## orthorhombic Mn2Li3Au3 (No. 47)
r2SCAN+SOC results
remark: not the ground state
density of states within about 0.2 eV of the Fermi energy: 0.413 states/eV per atom
maximum local spin moment: 4.098 μ_B
maximum magnitude of the site-projected orbital moment: 0.035 μ_B

## rhombohedral Co3AsO8 (No. 166)
r2SCAN-L results
net magnetization: 0.17 μ_B/atom

## trigonal GaSbSe2Te (No. 156)
r2SCAN+rVV10 results
density of states within about 0.2 eV of the Fermi energy: 0.098 states/eV per atom

## hexagonal Bi2Ge3O9 (No. 176), biaxially strained by +1.5% in the (0001) plane
HSE results
calculated direct gap Eg,dir: 4.538 eV

## hexagonal CaLaScCu6 (No. 191), in the CaLaGdCu6 lattice
PBEsol+U results
calculated band gap: 0.00 eV

## rhombohedral SrRhCl6 (No. 166)
r²SCAN results
remark: doubtful: it includes the strain energy of another functional's geometry
E_form: -1.39 eV atom⁻¹

## rhombohedral Al2B2P3Sb (No. 160)
PET-MAD-S 1.6 (machine-learned potential) results
GH: 63.56 GPa
Hill Young's modulus EH: 156.7 GPa
C11: 188.2 GPa
C12: 52.45 GPa
C13: 41.13 GPa
C33: 234.7 GPa

## Co7Ni2Cu (P3m1), at 8 GPa
GGA-PBEsol results
relative volume change: -3.179 %

## orthorhombic Ca3LaNP2 (No. 71)
WC results
remark: doubtful: it includes the strain energy of another functional's geometry
E_form: -1.20 eV atom⁻¹

## monoclinic VP4 (No. 15), biaxially strained by +1.5% in the (100) plane
PBEsol+DMFT results
largest long-lived d-shell local moment in the paramagnetic state: 0.729 μ_B
maximum equal-time d-shell moment: 2.007 μ_B
quasiparticle mass enhancement: 1.785

## triclinic In2GaBNP3 (No. 1), +2% equibiaxial strain in (010), other strain components zero
MGGAC results
calculated band gap: 0.65 eV

## rocksalt NbC, biaxially strained by -0.8% in the (110) plane
WC results
density of states within about 0.2 eV of the Fermi energy: 0.365 states/eV per atom
average vF: 8.063 10⁵ m/s

## hexagonal TmNiGe (No. 194), in the TmAuGe lattice
HISS results
net magnetization: 0.66 μ_B/atom

## B2 PdIn
SCAN+rVV10 results
average volume per atom: 17.1 Å³ per atom

## D022 VPt3 (I4/mmm), spins ferromagnetic
TM results
net magnetization: 0.17 μ_B/atom
measured: VPt3 (I4/mmm): saturation moment per atom = 0.025 μB (4.2 K, high-field magnetization to 150 kOe)

## orthorhombic MgAsP (No. 33)
r²SCAN results
effective mass of electrons: 0.49 mₑ

## cubic Ti3NbN (No. 221)
GGA-PBEsol results
νH: 0.299
isotropic aggregate VP: 7.116 km s⁻¹
S-wave velocity of the polycrystalline material: 3.811 km s⁻¹
elastic Debye temperature θD: 524.5 K

## hexagonal Ta4SnC2As (No. 187), biaxially strained by +0.8% in the (0001) plane
HSE12s results
density of states within about 0.2 eV of the Fermi energy: 0.286 states/eV per atom
energy relative to the unstrained structure: 1.627 meV per atom
mean in-plane stress σ∥ (positive = tensile): 2.375 GPa

## tetragonal Ga5P2AsSb2 (No. 119), biaxially strained by -2% in the (001) plane
HSE results
calculated direct gap Eg,dir: 1.080 eV

## tetragonal La2NBi (No. 129)
optPBE-vdW results
density of states within about 0.2 eV of the Fermi energy: 0.111 states/eV per atom

## Pb7S3Se3Te (R3m)
SevenNet-0 (machine-learned potential) results
GH: 20.48 GPa
Hill Young's modulus EH: 53.22 GPa
C11: 69.25 GPa
C12: 26.33 GPa
C13: 36.29 GPa
C33: 60.92 GPa

## tetragonal TiNi4S4 (No. 121)
SevenNet-l3i5 (machine-learned potential) results
E_form: -0.61 eV atom⁻¹

## V2CSb (P63/mmc)
rev-vdW-DF2 results
E_form: -0.34 eV atom⁻¹

## monoclinic TiHfSn2S8 (No. 10)
HSE06+D3(BJ) results
calculated band gap: 0.64 eV